Calculations on TiTaNbO6 (space group C2/m) with SevenNet-0 (machine-learned potential) yield a volume per atom of 11.8 Å³ per atom.
Calculations on Sn4Ge4Se7Te (space group Pm) (+1% uniaxial strain along [100]) with rVV10 yield a computed minimum vertical band gap of 0.746 eV.
With LDA, we obtain for LaHfPt2 (space group #38) a density of 14.26 g/cm³, a mean nearest-neighbour (NN) spacing of 2.827 Å, a lattice parameter a of 4.387 Å, a cell parameter along the b axis of 3.561 Å, a lattice parameter c of 10.55 Å and a ⟨dNN⟩ (La site, 5-fold coordination) of 2.862 Å.
With WC, we obtain for YScAl2O6 (space group #164) a computed band gap of 3.87 eV.
Calculations on ordered Ta0.2Nb0.8N (space group #38) (under biaxial strain of -1.6% in the (001) plane) with PBEsol yield a volume per atom of 10.4 Å³ per atom.
With LDA+SOC, we obtain for Pd2NiCd (space group #25) (moments aligned ferromagnetically) a magnetization M of 0.07 μB per atom.
Calculations on Ba2BiNbO6 (space group #123) with PBEsol yield an E_f of -2.41 eV per atom.
In the lab, SiO2 (P3221) shows a volume of 12.58 Å³/atom (298 K, diffraction). With PBE+D3, we obtain for α-quartz silica (space group #154) a volume per atom of 12.3 Å³ per atom.
With HSE06@PBE, we obtain for Sb2GaP3 (space group #156) a computed minimum vertical band gap of 1.202 eV.
Calculations on TiMoN (space group #109) (+1.2% axial strain in the [100] direction) with PBE yield a computed band gap of 0.00 eV.
Measurements on unstrained RbO4Cl (Pnma) find a density of 3.04 g/cm³ (298 K). With PBE, we obtain for RbO4Cl (space group #216) (under biaxial strain of +1.2% in the (001) plane) a density of 2.522 g/cm³, a mean nearest-neighbour (NN) spacing of 1.769 Å, a minimum first-shell coordination distance d_min of Cl of 1.471 Å, a longest Cl–X distance (X = first-shell neighbor) of 1.471 Å and a relative change in the (001) interplanar spacing of -0.920 %.
In the lab, unstrained ZrSiO4 (zircon, tetragonal, I41/amd) shows a highest zone-centre phonon of 1008 cm⁻¹ (Raman spectroscopy). Calculations on ZrSiO4 (space group F-43m) (-1.5% biaxial strain in the (110) plane, other dimensions held) with PBEsol (remark: without LO-TO splitting) yield a top zone-centre optical mode of 1092 cm⁻¹.
Measurements on Pd2In (Pnma) find a formation enthalpy of -181.2 kJ/mol (powder, 320 K, liquid-tin solution calorimetry). Calculations on Pd2In (space group #194) with PET-MAD-S 1.6 (machine-learned potential) yield an E_f of -0.55 eV per atom.
With TPSS, we obtain for Zr2MoN3 (space group Immm) a density of states within about 0.2 eV of the Fermi energy of 0.414 states/eV per atom.
Calculations on Ge3SiO8 (space group R-3) (-3% biaxial strain in the (10-10) plane) with PBEsol yield a volume per atom of 8.0 Å³ per atom.
Experimentally, unstrained SnO2 (cassiterite, P42/mnm) has a density of 6.99 g/cm³ (gem-quality mineral). With PBEsol, we obtain for anatase-type SnO2 (space group I41/amd) (-4.5% biaxial strain in the (100) plane) a lattice parameter c of 9.803 Å, a density of 6.449 g/cm³, a mean nearest-neighbour (NN) spacing of 1.990 Å, a minimum first-shell coordination distance d_min of Sn of 1.975 Å, a longest Sn–X distance (X = first-shell neighbor) of 2.092 Å and a relative change in the (100) interplanar spacing of 2.876 %.